Calculated properties

Ag1 Te2 Tl1 in #119 was studied in GGA-PBE, where its a equals 3.569 angstrom and its unit-cell parameter c equals 19.020 angstrom. In the lab, Ag1 Te2 Tl1 (I-4m2) shows a = 3.92, c = 15.22 Å (298 K). Within AM05, Bi6 Cu3 I1 S10 in #62 is found to have a V/N of 23 Å^3/atom. Measurements on it find a volume of 23.98 Å³/atom (296 K, diffraction). Within revTPSS, rock-salt strontium sulfide in #225 (remark: without LO-TO splitting) is found to have a highest Γ-point phonon frequency of 183 cm^-1. Experiment gives it a zone-centre TO phonon of 194 cm⁻¹ (NaCl type). Within BEEF-vdW, CsCl-type RuGa is found to have a formation energy from the elements of -0.3 eV per atom. When it is measured, the formation enthalpy is -70.8 kJ/mol (give or take 0.024, by direct synthesis calorimetry). Hf3Ge2 in P4/mbm was studied in HSE06+D3, where its V/N equals 18 Å^3/atom. Within optB88-vdW, rock-salt EuS in Fm-3m is found to have a shear modulus (isotropic average) of 41.1 GPa, a polycrystalline Young's modulus E of 99.3 GPa, a Poisson's ratio (polycrystalline average) of 0.209, a C11 of 150 GPa, a C12 of 10.5 GPa and a C13 of 10.5 GPa. When it is measured, the C11 is 131 GPa (cubic, 77 K) and the C12 is 11 GPa (cubic, 77 K). pyrite-type osmium diselenide was studied in r2SCAN0, where its calculated minimum direct band gap equals 1.76 eV. tetragonal TlInSe2 in I4/mcm was studied in rVV10, where its a equals 8.195 angstrom and its unit-cell parameter c equals 6.995 angstrom. Experimentally, it has a = 8.064, c = 6.833 Å (diffraction). Within r2SCAN+D3, wolframite nickel tungstate is found to have a formation energy from the elements of -2.0 eV per atom. When it is measured, the formation enthalpy is -1128.4 kJ/mol (298 K). zinc-blende AlP in F-43m was studied in BLYP, where its high-frequency dielectric constant equals 7.88. In experiments on it, the electronic permittivity is 7.54. Mn2 Ti1 in #194 was studied in r2SCAN+D4, where its V/N equals 14 Å^3/atom. Measurements on it find a volume of 13.27 Å³/atom (diffraction). Within DFT-LDA, Mo1 O7 Te1 Zn2 in #4 is found to have a formation energy from the elements of -1.8 eV per atom. Within LC-ωPBE, vacancy-ordered double perovskite rubidium hexabromostannate in #225 (using the r2SCAN-rVV10 relaxed structure) is found to have a calculated minimum direct band gap of 7.18 eV. beta-lead dioxide in #136 was studied in r2SCAN+D3, where its formation energy from the elements equals -1.0 eV per atom. Experimentally, PbO2 (P42/mnm) has a formation enthalpy of -277.4 kJ/mol, or -0.9584 eV/atom (plattnerite, 298.15 K). Within r²SCAN, B1 Br3 O7 Pb7 in #15 is found to have a V/N of 22 Å^3/atom. In experiments on it, the volume is 21.17 Å³/atom (293 K, diffraction). Within r2SCAN+D3, barium iridate in #221 is found to have a longitudinal velocity of sound of 5.45 km s⁻¹, a transverse speed of sound of 2.85 km s⁻¹ and a Debye characteristic temperature of 404 K. In the lab, BaIrO3 (3C) shows a Debye temperature of 335 K (calorimetric, low-temperature specific heat). Within rVV10, rock-salt barium oxide in #225 is found to have a calculated bandgap energy of 2.0 eV. Experiment gives BaO (Fm-3m) a band gap of 4.2 eV (single crystal). matlockite-type lead fluorobromide was studied in vdW-DF-cx, where its C33 equals 50.6 GPa, its C44 equals 21.9 GPa and its C66 equals 32.3 GPa. L12 TmIn3 was studied in RPBE, where its a equals 4.684 angstrom. In experiments on it, a = 4.561 Å (ordered Cu3Au type). Ca4LaO(BO3)3 in Cm was studied in RPBE, where its a equals 8.300 angstrom, its b-axis length equals 16.426 angstrom, its unit-cell parameter c equals 3.700 angstrom and its unit-cell angle β equals 101.56 degrees. In the lab, it shows a = 8.166, b = 16.076, c = 3.631 Å (295 K, powder XRD, on the paper's own axes). Within GGA-PBE, CdCl2-type NiCl2 in R-3m is found to have a spin moment per Ni atom of 1.48 Bohr magnetons. Experimentally, it has an ordered moment of 2.11 μB (for Ni). Ga2 S5 Sn2 in #33 was studied in HSE06+D3, where its a equals 12.227 angstrom, its b-axis length equals 6.149 angstrom and its unit-cell parameter c equals 10.728 angstrom. As measured, it has a = 12.41, b = 6.22, c = 10.88 Å (diffraction, on the paper's own axes). Within BEEF-vdW, cubic rubidium hexaiodotellurate is found to have an a of 12.024 angstrom. CdCl2 in R-3m (on the r2SCAN+rVV10 structure) was studied in DD-r2SCANH with spin-orbit coupling, where its calculated minimum direct band gap equals 6.65 eV. As measured, CdCl2 (R-3m) has a band gap of 6.4 eV (single crystal, near-normal-incidence reflectance).